DFT results

SevenNet-l3i5 (machine-learned potential) predicts that Al2 Cu1 O2 S2 (#74) has a lowest q = 0 optical phonon frequency ν<sub>opt</sub> (minus sign if imaginary) of 22.61 cm-1. Measurements on unstrained GaAs (F-43m) find a volume of 22.59 Å³/atom (diffraction). vdW-DF-cx gives zinc-blende GaAs (#216) (-1% uniaxial strain along [111]) a mean atomic volume of 23.5 A^3/atom. When Ir1 O2 (P42/mnm) is measured, a = 4.499, c = 3.146 Å (rutile) and the density is 11.7 g/cm³. r2SCAN meta-GGA predicts that Ir1 O2 (#136) has a cell length a of 4.487 angstrom, a cell length c of 3.162 angstrom, a mass density of 11.70 g cm⁻³, an average nearest-neighbor distance ⟨d<sub>NN</sub>⟩ of 1.959 angstrom, a minimum first-shell distance around Ir of 1.959 angstrom and a maximum distance from Ir to its first-shell neighbors of 1.994 angstrom. PBEsol+U gives Cd3ZnS3Se (R3m) a computed minimum direct band gap of 1.114 eV. In experiments on Na3Sb (P63/mmc), the band gap is 1.1 eV (hexagonal, Na3As type, n-type). GW (G0W0 from PBE) predicts that hexagonal Na3Sb (P63/mmc) has a computed minimum direct band gap of 1.037 eV. PBE+U predicts that SrCuMnF7 (C2) has an enthalpy of formation of -2.91 eV atom⁻¹. Experiment gives B1 N1 (hexagonal (h-B1 N1), P63/mmc) a smallest direct gap of 6.45 eV (film, doped, 300 K, photocurrent excitation spectroscopy). WC gives B1 N1 (#194) a computed minimum direct band gap of 3.546 eV. optB88-vdW gives Pd1 Pt1 Se3 Te1 (#7) (+3% biaxial strain in the (001) plane, other dimensions held) (remark: doubtful: it relaxed to a cell whose proportions differ from the given one's by over 8%) an E<sub>strain</sub> of 12.61 meV atom⁻¹ and a ⟨σ<sub>∥</sub>⟩ (tension positive) of 2.580 GPa. r2SCAN meta-GGA predicts that ordered Hf<sub>0.5</sub>Zr<sub>0.5</sub>O<sub>2</sub> (#123) (remark: without LO-TO splitting) has an ω<sub>max</sub>(Γ) of 700 cm-1. DFT (PBEsol) gives Ge6 N11 Y3 (#100) (+1.5% biaxial strain in the (001) plane, other dimensions held) an average nearest-neighbor distance ⟨d<sub>NN</sub>⟩ of 1.907 angstrom, a minimum first-shell distance around N of 1.789 angstrom and a maximum distance from N to its first-shell neighbors of 1.874 angstrom. PET-OMat-S (machine-learned potential) gives C6 Cr3 Nb2 Ta1 (#174) a lowest q = 0 optical phonon frequency ν<sub>opt</sub> (minus sign if imaginary) of 140.7 cm-1. DFT (PBE) gives 2H-SiC (#186) (+1% biaxial strain in the (0001) plane, other dimensions held) an average nearest-neighbor distance ⟨d<sub>NN</sub>⟩ of 1.908 angstrom, a minimum first-shell distance around C of 1.908 angstrom and a maximum distance from C to its first-shell neighbors of 1.912 angstrom. DFT (PBE) predicts that La4BiSb (Cmcm) has a mass density of 7.281 g cm⁻³, an average nearest-neighbor distance ⟨d<sub>NN</sub>⟩ of 3.349 angstrom, a cell length a of 6.625 angstrom, a length of lattice vector b of 18.41 angstrom and a cell length c of 6.628 angstrom. MACE-MPA-0 (machine-learned potential) predicts that O6 Pb2 Sb1 Sc1 (#123) has a C44 of 77.96 GPa, a Poisson's ratio (Hill) of 0.265, a polycrystalline P-wave velocity of 5.524 km s⁻¹, a polycrystalline transverse sound velocity of 3.122 km s⁻¹ and a Debye temperature Θ<sub>D</sub> from the average sound velocity of 430.6 K. DFT (PBE) gives ordered Sn<sub>0.5</sub>Ge<sub>0.5</sub>O<sub>2</sub> (#65) (remark: doubtful) an average high-frequency dielectric constant of 4.905 and a directionally averaged long-wavelength refractive index of 2.215. SCAN gives Mn1 Se1 (#119) (-1% biaxial strain in the (110) plane) a magnetization M of 0.00 μB per atom.